First-principles data

Formula & Space group & measured & Method & Average volume per atom [Å³/atom] \\
\hline
N3 Zr4 & I4/mmm & - & PBEsol & 14 \\
Mn1 Pt2 Sn4 & R-3m & - & r²SCAN & 22 \\
VCrRu2 & P4/mmm & - & SevenNet-l3i5 (machine-learned potential) & 13 \\
Ag5Zn2Ga4 & C2/m & - & PBEsol & 16 \\
Na2AgCl3 & C2/m & - & N12 & 22 \\
B4 Cr1 Mo4 Ni3 & Aem2 & - & r²SCAN & 11 \\
Ir2 Ni3 & R-3m & - & PBEsol & 12 \\
Co2 Ge1 Ru1 Si2 & P4mm & - & PBEsol & 12 \\
Ag1 Ga1 Mg2 Se4 & I-42m & - & r²SCAN+rVV10 & 25 \\
SrPbSn2O6 & I-42m & - & PBEsol & 13 \\
chalcopyrite AgGaSe₂ & - & volume 24.42 Å³/atom (diffraction) & PBEsol & 24 \\
Cl6 Ta1 Tl2 & P-3m1 & - & PET-OMat-S (machine-learned potential) & 31 \\